DFT results

## ordered Mg0.25Zn0.75O (space group P3m1, no. 156), neutral oxygen self-interstitial, 32-atom cell
PBE0 results
calculated largest energy gap near the Fermi level: 3.658 eV
calculated energy gap between occupied and unoccupied states: 3.658 eV
measured: Mg0.25Zn0.75O (alloy, P63mc): band gap = 3.83 eV (film, optical absorption)

## ordered In0.25Ga0.75Se (space group P3m1, no. 156)
DFT (LDA) results
calculated largest energy gap near the Fermi level: 0.356 eV
calculated energy gap between occupied and unoccupied states: 0.356 eV

## In3GaSe3S (space group P3m1, no. 156)
revPBE+D3(BJ) results
calculated largest energy gap near the Fermi level: 0.476 eV
calculated energy gap between occupied and unoccupied states: 0.476 eV

## PtPdS4, neutral palladium-site vacancy in a sheet, 36-atom cell
DFT (PBE) results
calculated largest energy gap near the Fermi level: 0.386 eV
calculated energy gap between occupied and unoccupied states: 0.386 eV

## calcite-type aluminium orthoborate, zinc substitutional on aluminum, 1 in 8
r2SCANh results
calculated largest energy gap near the Fermi level: 7.433 eV
calculated energy gap between occupied and unoccupied states: 0.000 eV
total magnetic moment per cell: 1 μ_B
maximum local spin moment: 0.074 μ_B

## InGaSSe (space group P3m1)
PBE0@PBE results
calculated largest energy gap near the Fermi level: 2.141 eV
calculated energy gap between occupied and unoccupied states: 2.141 eV

## Cd2SeSO8 (space group Pm, no. 6), neutral oxygen-site vacancy (site 2 of 6), 24-atom cell
PBE0@PBE results
calculated largest energy gap near the Fermi level: 4.692 eV
calculated energy gap between occupied and unoccupied states: 4.692 eV

## zinc-blende cadmium(II) telluride (space group F-43m, no. 216)
DFT (LDA) results
calculated largest energy gap near the Fermi level: 0.453 eV
calculated energy gap between occupied and unoccupied states: 0.453 eV
measured: band gap = 1.43 eV (zincblende, 298 K)

## ordered MoS0.5Se1.5 (space group P3m1, no. 156), neutral selenium-site vacancy (site 1 of 3), 24-atom cell
HSE03 results
calculated largest energy gap near the Fermi level: 0.328 eV
calculated energy gap between occupied and unoccupied states: 0.328 eV

## P (elemental phosphorus), substitutional zinc dopant in a sheet, 1 in 32
hybrid DFT (HSE06) results
calculated largest energy gap near the Fermi level: 1.708 eV
total magnetic moment per cell: 1 μ_B
maximum local spin moment: 0.097 μ_B

## BiSb3Te6 (space group P1, no. 1)
HSE06+D3(BJ) results
calculated largest energy gap near the Fermi level: 0.265 eV
calculated energy gap between occupied and unoccupied states: 0.265 eV
measured: BiSb3Te6 (alloy, R-3m): band gap = 0.17 eV (FTIR absorption edge)

## Ba3SSe2 (space group P-6m2), neutral Se interstitial, 36-atom cell
DFT (PBE) results
calculated largest energy gap near the Fermi level: 1.610 eV
calculated energy gap between occupied and unoccupied states: 1.610 eV

## HgAlInS2Se2 (space group C2, no. 5)
PBEsol0 results
calculated largest energy gap near the Fermi level: 2.902 eV
calculated energy gap between occupied and unoccupied states: 2.902 eV

## ordered Ga0.5Al0.5As (space group P3m1, no. 156)
hybrid DFT (HSE06) results
calculated largest energy gap near the Fermi level: 1.686 eV
calculated energy gap between occupied and unoccupied states: 1.686 eV

## CsRbKCrF6 (space group F-43m), neutral Cs-on-Rb antisite, 40-atom cell
hybrid DFT (HSE06) results
calculated largest energy gap near the Fermi level: 5.984 eV
calculated energy gap between occupied and unoccupied states: 5.984 eV
total magnetic moment per cell: 12 μ_B
maximum local spin moment: 2.857 μ_B

## HfSSe, neutral Hf vacancy (next to 1 S and 5 Se) in a sheet, 27-atom cell
hybrid DFT (HSE06) results
calculated largest energy gap near the Fermi level: 1.964 eV
calculated energy gap between occupied and unoccupied states: 1.964 eV